Formula	Symmetry	Method	Result	lab value
rutile GeO2	P42/mnm	HSE06	calculated smallest direct band-gap energy E<sub>g</sub>,dir 3.82 eV; calculated density 6.25 g/cc; decomposition energy ΔE<sub>d</sub> (compound minus competing phases) -457 meV/atom	band gap 4.68 eV (rutile), density 6.24 g/cm³ (tetragonal)
RbLaSi2Te2O12	C2	HSE06	calculated smallest direct band-gap energy E<sub>g</sub>,dir 4.50 eV	-
Ra<sub>2</sub>PbO<sub>4</sub>	I4/mmm	HSE06	calculated smallest direct band-gap energy E<sub>g</sub>,dir 3.00 eV; calculated band gap with SOC 2.24 eV; calculated density 9.27 g/cc; decomposition energy ΔE<sub>d</sub> (compound minus competing phases) -36 meV/atom	-
Ca<sub>2</sub>MgScAlSiO<sub>8</sub>	P2<sub>1</sub>/m	HSE06	calculated smallest direct band-gap energy E<sub>g</sub>,dir 6.48 eV	-
Ca<sub>9</sub>In<sub>10</sub>Si<sub>12</sub>O<sub>48</sub>	F222	HSE06	calculated smallest direct band-gap energy E<sub>g</sub>,dir 4.53 eV	-
La<sub>5</sub>LuYSc<sub>3</sub>Al<sub>5</sub>SiO<sub>23</sub>N	C2	HSE06	calculated smallest direct band-gap energy E<sub>g</sub>,dir 3.57 eV; calculated band gap with SOC 3.54 eV; calculated density 5.34 g/cc; decomposition energy ΔE<sub>d</sub> (compound minus competing phases) 31 meV/atom	-
Y<sub>4</sub>Ga<sub>2</sub>O<sub>9</sub>	P2<sub>1</sub>/c	HSE06	calculated smallest direct band-gap energy E<sub>g</sub>,dir 5.22 eV; decomposition energy ΔE<sub>d</sub> (compound minus competing phases) 25 meV/atom	-
red lead (Pb<sub>3</sub>O<sub>4</sub>)	P4<sub>2</sub>/mbc	r2SCAN	calculated smallest direct band-gap energy E<sub>g</sub>,dir 1.60 eV	-
Hg3As4O12I2	C2/m	HSE06	calculated smallest direct band-gap energy E<sub>g</sub>,dir 1.94 eV; calculated band gap with SOC 1.75 eV	-
SrCuScS3	Cmcm	HSE06	calculated smallest direct band-gap energy E<sub>g</sub>,dir 2.13 eV; calculated band gap with SOC 1.88 eV	band gap 2.24 eV (powder, diffuse reflectance)
YPtSbO<sub>6</sub>	P-31c	HSE06	calculated smallest direct band-gap energy E<sub>g</sub>,dir 4.24 eV	-
NbO2Br	Pnma	HSE06	calculated smallest direct band-gap energy E<sub>g</sub>,dir 3.19 eV; calculated band gap with SOC 3.06 eV	-